Calculated properties

Compound; Symmetry; System; Functional; Remark; Result; experiment
iron niobium fluoride FeNbF6; Fm-3m; (001) biaxial strain, ε = -1%; PBEsol; -; calculated energy gap 0.00 eV; -
NiSi2P3; Imm2; -; r2SCAN; -; "cell length a 3.517 Å; b 11.08 Å; unit cell dimension c 5.281 Å; density 3.355 g/cm^3; mean nearest-neighbour (NN) spacing 2.206 Å"; a = 3.505, b = 11.071, c = 5.307 Å (X-ray diffraction, on the paper's own axes)
Ti3Mo3SnGe; R3; -; r2SCAN; -; "density 8.019 g/cm^3; mean nearest-neighbour (NN) spacing 2.542 Å; cell length a 7.167 Å; unit cell dimension c 8.699 Å; ⟨d⟩ from the Ti site to its 14 NNs 2.943 Å"; -
GdSnAl3 intermetallic; I4mm; -; HSE06; -; volume 21.9 A^3/atom; -
Ag4SiGeS6; Cm; -; r2SCAN; -; lowest ω_opt(Γ) (< 0 if imaginary) 13.34 cm⁻¹; -
CaYCuZn intermetallic; F-43m; -; HSE06; -; heat of formation -0.19 eV/atom; -
NbPdZn2 intermetallic; P4/mmm; -; PBEsol; doubtful: it relaxed to a cell whose proportions differ from the given one's by over 8%; "density of states within about 0.2 eV of the Fermi energy 0.401 states/eV per atom; average Fermi velocity 4.986 10⁵ m/s; arithmetic mean of the Voigt and Reuss shear moduli 52.43 GPa; VRH Young's modulus 142.0 GPa; c11 243.4 GPa; c12 100.2 GPa"; -
sodium lead thallium bromide NaPbTlBr6; P312; -; r2SCAN; -; hole eff. mass (directional harmonic avg.) 1.826 m_e; -
Cd4SnSiO8; P2/m; -; SevenNet-0 (machine-learned potential); -; "arithmetic mean of the Voigt and Reuss shear moduli 45.08 GPa; VRH Young's modulus 122.5 GPa; highest phonon frequency at q = 0 for the cell used in the calculation 764.7 cm⁻¹; Poisson's ratio from the Hill-averaged bulk and shear moduli 0.359; polycrystalline longitudinal elastic wave velocity v_l 5.425 km/s; isotropic aggregate V_S 2.544 km/s"; -
cesium niobium chloride CsNbCl6; R-3; under an applied pressure of 8 GPa; LDA; -; volume 21.0 A^3/atom; -
Rb2AlH5; P4/mmm; -; HSE06; -; Debye temperature from elastic constants 314.1 K; -
MgNiCuZn intermetallic; F-43m; -; r2SCAN; -; lowest ω_opt(Γ) (< 0 if imaginary) 139.2 cm⁻¹; -
ScCu4In; F-43m; +2.4% uniaxial strain along [001]; HSE03; -; "density of states within about 0.2 eV of the Fermi energy 0.085 states/eV per atom; total energy per atom referenced to zero strain 3.193 meV/atom; uniaxial stress (tension positive) 2.958 GPa"; -
Bi2SeSTe; Cm; -; HSE06+D3(BJ); -; calculated energy gap 1.35 eV; -
gamma-Y2Si2O7; P21/c; -; PBEsol; -; volume 12.8 A^3/atom; Y2Si2O7 (C2/m): volume 12.91 Å³/atom (100 K, diffraction)
RePt8 intermetallic; I4/mmm; -; r2SCAN; without LO-TO splitting; top zone-centre optical mode 174 cm⁻¹; -